{"formula": "chalcopyrite LISe", "experimental value": "LiInSe2 (orthorhombic, Pna21): band gap 2.86 eV (direct)", "xc": "revPBE", "computed energy gap [eV]": 1.61}
{"formula": "Lu₃Mn₃Ga₂Si", "sg": "P6̄", "case": "ISPIN = 1", "xc": "PBEsol", "computed energy gap [eV]": 0.00}
{"formula": "anatase-type ZrO2", "sg": "I41/amd", "experimental value": "ZrO2 (phase not stated): band gap 5.8 eV (gate oxide)", "xc": "PBE0", "computed energy gap [eV]": 6.27}
{"formula": "WMoN₂", "sg": "Pmm2", "case": "-3.6% [001] uniaxial strain", "xc": "LDA (VWN)", "computed energy gap [eV]": 0.00}
{"formula": "InGa₃Al₂As₆", "sg": "P3m1", "case": "-1% (112̄0) biaxial strain", "xc": "HSE06@PBE", "computed energy gap [eV]": 1.00}
{"formula": "InGa5Te5Se", "case": "sheet, +1.5% biaxial strain in its plane", "xc": "HSE06@PBE", "computed energy gap [eV]": 1.79}
{"formula": "Ta₂NbVO₁₀", "sg": "Pm", "case": "-0.75% [001] uniaxial strain", "xc": "HSEsol", "computed energy gap [eV]": 2.91}
{"formula": "barium dioxide", "sg": "I4/mmm", "case": "fixed SrO₂ cell", "xc": "PBE", "remark": "doubtful", "computed energy gap [eV]": 2.42}
{"formula": "Bi2Te2Se", "sg": "R3m", "case": "+1.6% uniaxial strain along [1-100]", "experimental value": "unstrained Bi2Te2Se (kawazulite, rhombohedral tetradymite-type, R-3m): band gap 0.3 eV (single crystal, 295 K, infrared reflectance with Kramers-Kronig analysis)", "xc": "GW (G0W0 from PBEsol)", "computed energy gap [eV]": 0.56}
{"formula": "titanium orthosilicate", "sg": "Pmma", "xc": "HSE06+D3(BJ)", "computed energy gap [eV]": 4.92}
{"formula": "Ga₄Al₂P₃As₃", "sg": "P3m1", "xc": "HSE06@PBE", "computed energy gap [eV]": 1.60}
{"formula": "α-quartz SiO2", "sg": "P3121", "case": "+2.25% biaxial strain in the (0001) plane", "experimental value": "unstrained SiO2 (quartz, P3121): band gap 9.0 eV (approximate)", "xc": "mBJ", "computed energy gap [eV]": 8.34}